Calculated properties

Ca2Rh3Zn (R-3m) by PBEsol+SOC => DOS within ~0.2 eV of E_F 0.844 states/eV per atom
α-cristobalite silica (P41212, no. 92), ε_biax = +1% in the (001) plane, all other strains zero by GW (G0W0 from HSE06) => theoretical min. direct gap 9.103 eV; vs measured: unstrained SiO2 (P42/mnm): optical gap 8.75 eV (single crystal, 290 K, optical absorption threshold)